First-principles data

formula	symmetry	case	functional	remark	result	measured
rhombohedral KNaSr₂Cl₆	#146	-0.8% biaxial strain in the (10-10) plane	PBEsol	-	m_e* 0.43 mₑ	-
orthorhombic benzene (C₆H₆)	-	+1.5% biaxial strain in the (010) plane	HSE06+D3(BJ)	doubtful: the cell isn't fully relaxed	calculated E_g 5.47 eV	unstrained C6H6 (Pbca): band gap = 8.0 eV (upper end of the quoted range of measured gaps)
rhombohedral W₂GaC	#160	on the lattice of Nb2GaC	SOGGA11	-	electronic density of states near the Fermi level (within about 0.2 eV) 0.668 states/eV per atom; ⟨v_F⟩ 4.618 10⁵ m/s	-
monoclinic CrPS₃	#12	-	rev-vdW-DF2	-	average distance from the S site to its 3 nearest neighbors 2.313 angstrom	-
rhombohedral TiSi₄C₅	#160	-	r²SCAN	-	calculated E_g 1.27 eV	-
triclinic CH₇F₅N₆O₂S	#2	at 1 GPa	r²SCAN+D3(BJ)	-	unit-cell parameter a 6.712 angstrom; unit-cell edge length b 7.450 angstrom; c 8.329 angstrom; density 2.211 g/cm3; average nearest-neighbour interatomic distance 1.232 angstrom; shortest O–neighbor distance in the first coordination shell 1.243 angstrom	-
CuRu4Ni3	P2/m	-	r²SCAN	-	bulk modulus B 260 GPa	-
orthorhombic NbMoWReSe₈	#25	-	optB88-vdW	-	calculated E_g 0.00 eV	-
hexagonal In₃AuAl₃Ge₂	#189	+2.4% biaxial strain in the (10-10) plane	LDA	-	electronic density of states near the Fermi level (within about 0.2 eV) 0.405 states/eV per atom	-
tetragonal MoRu₄Cu	#97	-	HSE06	-	electronic density of states near the Fermi level (within about 0.2 eV) 0.907 states/eV per atom	-
trigonal V₂MoO₆	#162	+3.6% biaxial strain in the (0001) plane	PBEsol	-	magnetic moment 0.44 μB/atom	-
orthorhombic TiNiSi₃	#65	-	r²SCAN	-	volume per atom 14.1 A^3/atom	-
cubic Fe₉Se₈	#225	-	PBEsol	doubtful	volume per atom 16.3 A^3/atom	-
rhombohedral CdZn₃Se₃Te	#160	-	r²SCAN	-	volume per atom 25.6 A^3/atom	-
tetragonal Nb₅Mo₃	#123	-0.8% uniaxial strain along [001]	SOGGA	-	electronic density of states near the Fermi level (within about 0.2 eV) 0.773 states/eV per atom; energy difference ΔE with respect to the unstrained lattice 1.156 meV atom⁻¹; axial stress under uniaxial loading (tensile positive) -2.451 GPa	-
tetragonal SrAg₂Si₂	#139	+2% biaxial strain in the (001) plane	LDA	-	electronic density of states near the Fermi level (within about 0.2 eV) 0.323 states/eV per atom	-